formula & symmetry & system & method & remark & result & measured \\
\hline
Pr5Si3 & I4/mcm & - & DFT-r2SCAN & - & lowest antisite pair formation energy 2.74 eV & - \\
Ta13W3 & Pm-3m & - & DFT-r2SCAN & - & heat of formation -0.03 eV/atom & - \\
Al$_4$CO$_4$ & Cmc2$_1$, orthorhombic & - & DFT-r2SCAN & - & average volume per atom 12.4 Å^3/atom & volume 12.46 Å³/atom (diffraction) \\
Zn$_2$GeSiP$_4$ & I-4, tetragonal & - & derived from a search for surface states (r2SCAN) & may differ on a face or cut of like energy & semilocal E$_g$(surface)/E$_g$(bulk) 62 % & - \\
CsTmCdTe$_3$ & Cmcm, orthorhombic & (0 1 0) face & r2SCAN+rVV10 & may be polar & surface energy 0.64 J m-2 & - \\
Sm$_2$Mo$_2$C$_3$ & C2/m, monoclinic & - & DFT-r2SCAN & - & average volume per atom 15.5 Å^3/atom & - \\
MgTa2O6 & P42/mnm & ion: O, by: vacancy, directions: 3 & a learned potential (on structures that it relaxed and DFT didn't) & - & activation energy for oxygen migration in all three dimensions by the vacancy mechanism, from a machine-learned interatomic potential 1.48 eV & - \\
double perovskite Sr$_2$NiWO$_6$ & I4/m, tetragonal & - & r2SCAN+U & - & volumetric mass density 6.94 g cm⁻³; E$_{hull}$ (compound itself excluded from the hull) -33 meV/atom & Sr2NiWO6 (tetragonal double perovskite, I4/m): density 6.97 g/cm³ (powder, nanostructure, 292 K, X-ray density, nanocrystalline, 49 nm crystallites, XRD Rietveld refinement) \\
V$_4$Al$_5$ & C2/m, monoclinic & (0 0 1) face & DFT-r2SCAN & - & electron work function 4.03 eV & - \\
Ta$_2$WSn & P4$_2$/mmc, tetragonal & (2 0 1) face & DFT-r2SCAN & - & electron work function 4.42 eV & - \\
AgMnVO4 & Pnma & - & r2SCAN+U & - & volumetric mass density 5.26 g cm⁻³; E$_{hull}$ (compound itself excluded from the hull) 11 meV/atom & - \\
BaHf(BO$_3$)$_2$ & R-3, rhombohedral & - & DFT-HSE06 & - & theoretical smallest direct gap 6.70 eV; theoretical fundamental gap including spin–orbit effects 6.69 eV; volumetric mass density 5.49 g cm⁻³; E$_{hull}$ (compound itself excluded from the hull) -34 meV/atom & - \\
Ga$_2$SnTe & I-42d, tetragonal & - & DFT (LDA) & - & magnetization M 0.00 μ_B/atom & - \\
Zr4CoCu & P4/mcc & (100) surface & BEEF-vdW, on RPBE's structures & - & H adsorption energy (BEEF-vdW) -0.90 eV & - \\
AgGeSiP$_3$ & Cm, monoclinic & (0 0 1) face & DFT-r2SCAN & on the GeP side of (001), with the saddle 0.05 eV below the gas & r2SCAN NH$_3$(g) dissociative chemisorption barrier 0.00 eV & - \\
Ca$_3$Ir$_2$Ga$_2$ & Pbcm, orthorhombic & - & DFT-r2SCAN & - & elastic shear modulus 29 GPa; tensile modulus 76 GPa & - \\
Li$_2$PdBr$_4$ & C2/m, monoclinic & - & r2SCAN+rVV10 & - & magnetization M 0.00 μ_B/atom & - \\
Nd$_5$Bi$_4$Te & I4/m, tetragonal & (0 0 1) face & r2SCAN+rVV10 & - & electron work function 3.58 eV & - \\
Zr$_3$NbC$_4$ & R-3m, rhombohedral & - & DFT-r2SCAN & - & heat of formation -0.92 eV/atom & - \\
Sc$_2$CuSi$_3$ & Fmmm, orthorhombic & (1 1 1) face & RPBE & - & RPBE E$_{ads}$(N$_2$, molecular) -0.20 eV & - \\
Na$_6$PdPb$_2$ & R-3m, rhombohedral & - & DFT-r2SCAN & - & average volume per atom 28.2 Å^3/atom & - \\
Ti$_2$VO$_5$ & C2/c, monoclinic & - & r2SCAN+U & - & O vacancy formation energy E$_{vac}$ at the surface 4.08 eV & - \\
ZrRh3B & Pm-3m & - & DFT-r2SCAN & +1.50 eV on another face & difference in adsorption energies (H minus S) at the r²SCAN level 2.83 eV & - \\
Gd$_2$Si$_2$O$_7$ & P2$_1$/c, monoclinic & Cd at an interstitial site (Cd$_{i}$) & DFT-r2SCAN & - & binding energy E$_b$ of one inserted Cd atom -5.31 eV; relaxation volume of one Cd interstitial 40.3 Å^3; change in total magnetic moment of the cell on adding one Cd atom 0.00 Bohr magnetons & - \\